With DFT-HSE06, we obtain for the (010) surface of Ga2AlPAs2 [Imm2] (17.8 Å film) a surface energy of 0.66 J/m2.
Calculations on Cs₂Rb₂HgBi₂(112̄0) [R3̄m, no. 166] (15.9 Å thick layer) with MS0 (remark: doubtful: it includes the strain energy of another functional's geometry) yield a surface energy of 0.20 J/m2.
Calculations on the (10-10) surface of SrPd2Ga [P63/mmc] (3.8 Å film) with DFT-PBEsol yield a surface energy of 1.31 J/m2.
With DFT-PBEsol, we obtain for the (100) surface of RbSr2TaO5 [Immm] (8.0 Å film) a surface energy of 0.80 J/m2.
Calculations on Fe₂Ir(1 0 0) [C2/m, no. 12] (4.2 Å thick layer) with BEEF-vdW (remark: doubtful: it includes the strain energy of another functional's geometry) yield a surface energy of 2.61 J/m2.
With DFT-r2SCAN, we obtain for SrNi₂Ge(112̄0) [R3̄m, no. 166] (8.2 Å thick layer) a surface energy of 1.24 J/m2.
With DFT-r2SCAN, we obtain for the (10-10) surface of Pd6Sn2Si [P-62m] (18.0 Å film) a surface energy of 1.29 J/m2.
With DFT-PBEsol, we obtain for YNbN₂(112̄0) [P6₃/mmc, no. 194] (7.9 Å thick layer) a surface energy of 2.65 J/m2.
Calculations on Ag₂PbMnCl₆(101̄0) [R3̄, no. 148] (7.7 Å thick layer) with DFT-HSE06 yield a surface energy of 0.08 J/m2.
Calculations on Hf₃Zr₆N(0 1 0) [Cmc2₁, no. 36] (8.4 Å thick layer) with r2SCAN+SOC yield a surface energy of 1.86 J/m2.
Calculations on La₃W₂N₆(1 0 1) [I4/mmm, no. 139] (3.9 Å thick layer) with r2SCAN+SOC (remark: doubtful: it includes the strain energy of another functional's geometry) yield a surface energy of 1.44 J/m2.
With DFT-r2SCAN, we obtain for Ti₅Nb₂(0 0 1) [C2/c, no. 15] (8.0 Å thick layer) a surface energy of 2.23 J/m2.
With SevenNet-0 (machine-learned potential), we obtain for Mg₂Cd₃STe₄(1 0 0) [Imm2, no. 44] (9.0 Å thick layer) a surface energy of 0.22 J/m2.
Calculations on AgCu₃In(0 0 1) [P1̄, no. 2] (18.2 Å thick layer) with N12 (remark: doubtful: it includes the strain energy of another functional's geometry) yield a surface energy of 1.02 J/m2.
Calculations on ordered GeS₀.₅Te₀.₅(1 1 0) [P2₁/m, no. 11] (6.6 Å thick layer) with DFT-HSE06 yield a surface energy of 0.11 J/m2.
With r2SCAN+rVV10, we obtain for InAuNiSn(0 1 0) [C2/m, no. 12] (6.2 Å thick layer) a surface energy of 1.21 J/m2.
With DFT-r2SCAN, we obtain for the (10-11) surface of Pt [P63/mmc] (8.6 Å film) a surface energy of 1.65 J/m2. Measurements on Pt (Fm-3m) find a mean surface energy of 2.49 J/m² (by extrapolating the liquid's surface tension to 0 K).
With BLYP, we obtain for the (100) surface of Au2SnBi [Pmmn] (11.0 Å film) (remark: doubtful: it includes the strain energy of another functional's geometry) a surface energy of 0.27 J/m2.
With DFT (LDA), we obtain for LaCu₂P₂(1 0 0) [P4/nmm, no. 129] (8.4 Å thick layer) (remark: doubtful: it includes the strain energy of another functional's geometry) a surface energy of 1.05 J/m2.
With DFT (LDA), we obtain for InNiO₃(0 0 1) [Pnma, no. 62] (10.2 Å thick layer) (remark: doubtful: it includes the strain energy of another functional's geometry) a surface energy of 1.77 J/m2.
With DFT-r2SCAN, we obtain for the (110) surface of LiAlTe2 [I-42d] (6.7 Å film) a surface energy of 0.40 J/m2.
Calculations on BaMgAu₂Zn₂(101̄0) [P3̄m1, no. 164] (15.6 Å thick layer) with DFT-HSE06 (remark: doubtful: it includes the strain energy of another functional's geometry) yield a surface energy of 0.91 J/m2.
With HISS, we obtain for Sc₃CuAl₂(1 0 1) [P4/mmm, no. 123] (15.3 Å thick layer) (remark: doubtful: it includes the strain energy of another functional's geometry) a surface energy of 1.65 J/m2.
Calculations on In₂Ga₃N₃As₂(0 1 0) [Cm, no. 8] (3.6 Å thick layer) with DFT-PBEsol yield a surface energy of 0.47 J/m2.
With TM, we obtain for Y₂ZnIn(1 1 0) [Fm3̄m, no. 225] (10.3 Å thick layer) (remark: doubtful: it includes the strain energy of another functional's geometry) a surface energy of 1.27 J/m2.
With DFT-HSE06, we obtain for WCo₃Al₂(1 1 0) [P4/mmm, no. 123] (3.9 Å thick layer) (remark: doubtful: it includes the strain energy of another functional's geometry) a surface energy of 2.08 J/m2.
Calculations on Ni₆AuZn₅(0 0 1) [P2/m, no. 10] (6.2 Å thick layer) with MACE-MPA-0 (machine-learned potential) (remark: doubtful: the cell's symmetry or starting geometry may have kept it from a lower structure) yield a surface energy of 1.44 J/m2.
Calculations on the (001) surface of B20 NiSi [P213] (11.2 Å film) with r2SCAN+rVV10 (remark: doubtful: it includes the strain energy of another functional's geometry) yield a surface energy of 1.18 J/m2.
Calculations on AgCuIn₂Bi₂(1 1 0) [F222, no. 22] (9.7 Å thick layer) with HSEsol (remark: doubtful: it includes the strain energy of another functional's geometry) yield a surface energy of 0.51 J/m2.
With SevenNet-l3i5 (machine-learned potential), we obtain for Ti₂Mo₂N₃(1 0 0) [I4/mmm, no. 139] (10.5 Å thick layer) a surface energy of 1.44 J/m2.
Calculations on Ca₂ZnGa₆(1 1 0) [C2/m, no. 12] (20.1 Å thick layer) with r2SCAN+D3(BJ) (remark: doubtful: it includes the strain energy of another functional's geometry) yield a surface energy of 1.05 J/m2.
Calculations on In₂Ga₂STe₃(112̄0) [R3m, no. 160] (8.3 Å thick layer) with HISS (remark: doubtful: it includes the strain energy of another functional's geometry) yield a surface energy of 0.06 J/m2.